Computed values

## manganese orthosilicate olivine
BLYP results
longitudinal elastic wave velocity: 5.94 km s⁻¹
shear-wave speed: 2.49 km s⁻¹
Debye characteristic temperature: 348 K
observed: longitudinal speed of sound = 6.988 km/s (olivine, single crystal, 298 K, Hill average of single-crystal constants, resonance), transverse speed of sound = 3.636 km/s (olivine, single crystal, 298 K, Hill average of single-crystal constants, resonance), Debye temperature = 535 K (300 K, from elastic constants)

## hexagonal rhenium diboride
r2SCAN+D3 results
mean atomic volume: 9 Å³ per atom
observed: volume = 9.08 Å³/atom (diffraction)